Computed values

[HISS] ordered BeSn0.5Ge0.5BiAs [C2]: average volume per atom = 24.5 Å³ per atom
[r²SCAN] ZnCN2 [R-3m], -0.8% biaxial strain in the (11-20) plane: average volume per atom = 10.5 Å³ per atom; vs experimental value: unstrained ZnCN2 (I-42d): volume = 13.16 Å³/atom (293 K, diffraction)
[PBEsol] Nb2V3Al [R-3m]: average volume per atom = 14.9 Å³ per atom
[PBEsol] VCoGe [F-43m]: average volume per atom = 13.5 Å³ per atom